| compound | space group | system | functional | result | measured |
|---|---|---|---|---|---|
| LiMg2Ga | Fm-3m | - | DFT (LDA) | lattice constant a 6.528 Å; density 2.991 g/cm³; mean distance to the nearest neighbour 2.827 Å; shortest distance between two atoms 2.827 Å | a = 6.569 Å (diffraction) |
| InCu3O2 | P2 | - | DFT-PBEsol | lattice constant a 4.651 Å; lattice constant b 4.185 Å; lattice constant c 9.545 Å; density 6.192 g/cm³; mean distance to the nearest neighbour 1.911 Å; β of the conventional cell 103.0 ° | - |
| GaBNP | P-6m2 | O substituting for N, 11.1% O | PBE+D3(BJ) | lattice constant a 3.202 Å; mean distance from the doped site to its 3 nearest neighbours 1.913 Å | - |
| CdZn2Te3 | P63mc | Cu_Zn defect (site 1 of 2), site fraction 1/12 | DFT (r2SCAN) | lattice constant a 4.386 Å; lattice constant c 21.93 Å; mean distance from the doped site to its 4 nearest neighbours 2.604 Å; change in volume per atom -0.932 % | - |